Simulation summary

CuCNTe (P63mc) / DFT-r2SCAN / mean lattice thermal conductivity at 300 K 3.936 W/(m K) / lattice thermal conductivity across the c axis at 300 K 3.083 W/(m K) / lattice thermal conductivity along the c axis at 300 K 5.641 W/(m K) / mean lattice thermal conductivity at 300 K with a single isotope of each element 3.962 W/(m K)
Sc3In3YN7 (R3m) / DFT-PBEsol (remark: doubtful: two programs disagree under PBEsol) / mean lattice thermal conductivity at 300 K 8.293 W/(m K) / lattice thermal conductivity along the c axis at 300 K 6.297 W/(m K) / mean lattice thermal conductivity at 300 K with a single isotope of each element 8.299 W/(m K)
zircon-type ScVO4 (I4_1/amd) / DFT-r2SCAN / mean lattice thermal conductivity at 300 K 4.433 W/(m K) / lattice thermal conductivity across the c axis at 300 K 4.541 W/(m K) / lattice thermal conductivity along the c axis at 300 K 4.217 W/(m K) / mean lattice thermal conductivity at 300 K with a single isotope of each element 4.437 W/(m K)
ordered Mg0.5Zn0.5Se (P-4m2), [100], [001] shear strain component = +2.25% / PET-MAD-S 1.6 (machine-learned potential) / mean lattice thermal conductivity at 300 K 16.59 W/(m K) / lattice thermal conductivity across the c axis at 300 K 17.61 W/(m K) / lattice thermal conductivity along the c axis at 300 K 14.55 W/(m K) / mean lattice thermal conductivity at 300 K with a single isotope of each element 17.81 W/(m K)
CaMg2Bi2 (P-3m1) / PET-OMAD-S (machine-learned potential) / mean lattice thermal conductivity at 300 K 3.598 W/(m K) / lattice thermal conductivity across the c axis at 300 K 3.579 W/(m K) / lattice thermal conductivity along the c axis at 300 K 3.635 W/(m K) / mean lattice thermal conductivity at 300 K with a single isotope of each element 3.612 W/(m K) [observed: thermal conductivity 2.9 W/(m K) (polycrystal, 302 K, less the electrons' part), thermal conductivity 2.91 W/(m K) (polycrystal, 295 K, less the electrons' part, measured total less Wiedemann-Franz electronic part)]
low quartz (SiO2), pressure: 8 GPa / PET-OMat-S (machine-learned potential) / mean lattice thermal conductivity at 300 K 12.58 W/(m K) / lattice thermal conductivity across the c axis at 300 K 8.816 W/(m K) / lattice thermal conductivity along the c axis at 300 K 20.11 W/(m K) / mean lattice thermal conductivity at 300 K with a single isotope of each element 12.63 W/(m K) [observed: SiO2 (quartz, P3121) at ambient pressure: thermal conductivity 8.8 W/(m K) (283 K), thermal conductivity 0.0621 W/(cm K) (single crystal, in the basal plane, 300 K, recommended values, high purity), thermal conductivity 11.1 W/(m K) (single crystal, along c, 311 K, natural mineral)]
AlN (P4_2/mnm), -1% isotropic strain within the (110) plane / PET-MAD-S 1.6+D3(BJ) (machine-learned potential) / mean lattice thermal conductivity at 300 K 226.1 W/(m K) / lattice thermal conductivity across the c axis at 300 K 194.7 W/(m K) / lattice thermal conductivity along the c axis at 300 K 288.9 W/(m K) / mean lattice thermal conductivity at 300 K with a single isotope of each element 226.3 W/(m K) [observed: unstrained AlN (P63mc): thermal conductivity 180 W/(m K) (substrate ceramic), thermal conductivity 260 W/(m K) (substrate ceramic); unstrained AlN (phase not stated): thermal conductivity 254 W/(m K) (ceramic, 293 K, sintered with Y2O3 24 h at 1900 C, no grain boundary phase left, 0.04 wt% O, laser flash)]
Sr2NCl (R-3m) / PET-OMat-S+D3(BJ) (machine-learned potential) / mean lattice thermal conductivity at 300 K 4.433 W/(m K) / lattice thermal conductivity across the c axis at 300 K 5.314 W/(m K) / lattice thermal conductivity along the c axis at 300 K 2.671 W/(m K) / mean lattice thermal conductivity at 300 K with a single isotope of each element 4.517 W/(m K)